Task: estimate the MACE-MPA-0 (machine-learned potential) result for monoclinic barium strontium hafnium oxide (BaSrHf3O8) (Cm, #8) (remark: without LO-TO splitting).
Answer: highest optical phonon frequency at Γ 623 cm-1

Q: What does PBEsol give for tetragonal magnesium zinc oxide (MgZn2O3) (I4/mmm, #139) ((001) biaxial strain, ε = +0.8%) (remark: without LO-TO splitting)?
A: The highest optical phonon frequency at Γ is 520 cm-1.

Task: estimate the LDA result for rhombohedral P1 S3 Sn1 (R-3, #148) (uniaxially strained by -3% along [11-20]) (remark: doubtful: the cells may differ in a second way, such as a distortion that only some of them made, so their differences needn't come from the stated change; without LO-TO splitting).
Answer: highest optical phonon frequency at Γ 570 cm-1

Q: What does PBEsol give for orthorhombic Ni-Ag-Al compound Ni2AgAl3 (Cmmm, #65) (remark: without LO-TO splitting)?
A: The highest optical phonon frequency at Γ is 348 cm-1.

Task: estimate the SevenNet-l3i5 (machine-learned potential) result for orthorhombic Co-Ni-Ag-Ir compound CoNiAgIr (Pmm2, #25) (uniaxially strained by +1% along [010]) (remark: without LO-TO splitting).
Answer: highest optical phonon frequency at Γ 260 cm-1

Q: What does r2SCAN+D3(BJ)-ATM give for monoclinic Br2 Cd1 Cl1 Na1 (P21/m, #11) (remark: without LO-TO splitting)?
A: The highest optical phonon frequency at Γ is 243 cm-1.

Q: What does HISS give for tetragonal gadolinium vanadium oxide (GdVO4) (P4/nbm, #125) (uniaxially strained by -3% along [110]) (remark: without LO-TO splitting)?
A: The highest optical phonon frequency at Γ is 886 cm-1.
Experiment gives unstrained GdVO4 (I41/a) a highest zone-centre phonon of 830 cm⁻¹ (Raman).

Q: What does PBEsol give for Ta3W (P4/mmm) (remark: without LO-TO splitting)?
A: The highest optical phonon frequency at Γ is 189 cm-1.